DFT results

1. Au in Im$\bar{3}$m: DFT (PBE) mean magnitude of the group velocity on the Fermi surface 13.62 10⁵ m/s, elastic stiffness constant C$_{11}$ 136.2 GPa, elastic stiffness constant C$_{12}$ 146.3 GPa, elastic stiffness constant C$_{44}$ 60.28 GPa
2. AuGaSbCl in R3m, 1.5 GPa: DFT (PBEsol) V/N 22.8 Å3/atom
3. Sn$_3$Si$_5$ in P$\bar{4}$3m, 2 GPa: LAK V/N 25.4 Å3/atom
4. In$_2$GaAl$_2$P$_5$ in Imm2: DFT (PBEsol) calculated minimum direct band gap 1.416 eV
5. nickeline (NiAs) in P63/mmc: DFT (LDA) average DOS within approximately ±0.2 eV of the Fermi level 0.601 states/eV per atom
6. cotunnite (PbCl2) in Pnma, -1.6% uniaxial strain along [100]: HSE06@PBE calculated E$_g$ 4.72 eV; vs experiment: PbCl2 (Pnma): band gap = 4.86 eV (probably a direct gap, at an unstated temperature, from optical spectra, on microcrystals embedded in NaCl)
7. Ag$_2$Cu$_2$OS in Cmm2, [100] axis strained uniaxially by -2%: DFT (PBE) V/N 19.1 Å3/atom
8. ScAgOS in I$\bar{4}$m2: SevenNet-l3i5 (machine-learned potential) (remark: without LO-TO splitting) highest optical phonon frequency at Γ 422 1/cm
9. BaSrHfZrO$_6$ in Pmmm, shear strain of +2.25% between the [001] and [010] directions: DFT (PBEsol) (remark: doubtful: the cells may differ in a second way, such as a distortion that only some of them made, so their differences needn't come from the stated change) m$_e$* 0.48 mₑ
10. Be2RuPt in P4/mmm: DFT (PBE) V/N 10.9 Å3/atom
11. PtCuSn2 in P-3m1: DFT (LDA) V/N 18.6 Å3/atom
12. Sn$_5$Ge$_{11}$ in Pmm2, (010) plane strained biaxially by -0.75%: DFT (PBEsol) unit-cell parameter a 4.176 Å, lattice constant b 16.93 Å, unit cell dimension c 5.909 Å, D$_{calc}$ 5.533 g/cm^3, mean nearest-neighbor separation 2.508 Å, d$_{min}$(Sn–first shell) 2.614 Å
13. BaSnO$_2$S in P4/mmm, 2 GPa: DFT (PBEsol) (V − V$_0$)/V$_0$ -1.960 %
14. TiSnS$_2$Se$_2$, two-dimensional (2D) nanosheet: rSCAN average DOS within approximately ±0.2 eV of the Fermi level 0.162 states/eV per atom
15. trigonal Te, [1$\bar{1}$00] axis strained uniaxially by +2%: PBE+D3(BJ) unit-cell parameter a 4.369 Å, unit cell dimension c 5.919 Å, D$_{calc}$ 6.578 g/cm^3, mean nearest-neighbor separation 2.924 Å, d$_{min}$(Te–first shell) 2.922 Å, distance from Te to its farthest first-shell neighbor 2.929 Å; vs experiment: unstrained Te (A8 (Se type), hexagonal, P3121): a = 4.457, c = 5.927 Å (298 K); unstrained Te (hexagonal-rhombohedral, metallic, P3121): density = 6.24 g/cm³
16. InMnO$_3$ in P6$_3$/mmc, without spin polarization: LDA+U (remark: doubtful: it includes the strain energy of another functional's geometry) energy difference ΔE with respect to the ferromagnetically initialised state 3018 meV per Mn atom
17. Mg$_2$CrB$_6$ in P6/mmm: PET-OMat-S (machine-learned potential) ΔH$_f$ -0.19 eV/atom
18. MgCd$_4$Zn$_3$O$_8$ in Pm, +2.4% strain along [001], no Poisson relaxation: DFT (r2SCAN) mean nearest-neighbor separation 2.043 Å, d$_{min}$(Zn–first shell) 1.973 Å, distance from Zn to its farthest first-shell neighbor 2.019 Å
19. CoPdSi$_2$ in P2$_1$: DFT (PBE) V/N 12.6 Å3/atom
20. SbBN$_2$ in P3m1, in the AlBN$_2$ lattice: rev-vdW-DF2 mean nearest-neighbor separation 1.756 Å, average Sb-site bond length (first coordination sphere) 2.131 Å
21. MgCo$_2$Sn$_2$S$_2$ in C2/m, (001) plane strained biaxially by -4.5%: PET-OMat-S (machine-learned potential) strain energy per atom 27.03 meV/atom, direction-averaged in-plane stress σ$_{ip}$ (positive for tension) -6.132 GPa
22. γ-TiCu in P4/nmm: DFT (PBEsol) unit-cell parameter a 3.077 Å, unit cell dimension c 5.840 Å, D$_{calc}$ 6.690 g/cm^3, mean nearest-neighbor separation 2.566 Å, d$_{min}$(Ti–first shell) 2.605 Å, distance from Ti to its farthest first-shell neighbor 3.125 Å; vs experiment: a = 3.118, c = 5.921 Å (θ-CuTi); TiCu (amorphous): density = 6.25 g/cm³
23. β-Pd$_3$Mg: DFT (r2SCAN) V/N 15.2 Å3/atom
24. MnFePt6 in P4/mmm: DFT (PBEsol) magnetic moment per atom 1.09 μ_B/atom
25. FeSi-type OsSi: HSE06@PBE calculated minimum direct band gap 0.981 eV; vs experiment: band gap = 0.34 eV (cubic FeSi type, 300 K)
26. TaNbMo$_3$ in R3m, [1$\bar{1}$00] axis strained uniaxially by +2.4%: PET-OMat-S (machine-learned potential) strain energy per atom 5.531 meV/atom, stress along the uniaxial loading direction (positive for tension) 4.277 GPa
27. TaMn$_2$ in P6$_3$/mmc, (0001) plane strained biaxially by +0.8%: CHGNet 0.3.0 (machine-learned potential) V/N 13.2 Å3/atom; vs experiment: unstrained TaMn2 (P63/mmc): volume = 13.26 Å³/atom (diffraction)
28. Tl6MnO4 in P63mc: PBE+U unit-cell parameter a 11.19 Å, unit cell dimension c 5.794 Å
29. Cd5S3Se2 in R3m, +3% biaxial strain in the (0001) plane, other dimensions held: DFT (PBEsol) hole effective mass m$_h$* harmonically averaged over directions 0.213 mₑ, strain energy per atom 16.59 meV/atom, direction-averaged in-plane stress σ$_{ip}$ (positive for tension) 3.453 GPa
30. Si$_3$CGe$_2$ in Cm, (010) plane strained biaxially by +1%: DFT (PBEsol) V/N 17.3 Å3/atom
31. Ho1 Ni4 P2 in #136: DFT (PBE) unit-cell parameter a 7.066 Å, unit cell dimension c 3.600 Å
32. Pt$_2$CuAl in P4/mmm, [110] axis strained uniaxially by +1.5%: EAM (force field) (remark: doubtful: it relaxed to a cell whose proportions differ from the given one's by over 8%) V/N 14.1 Å3/atom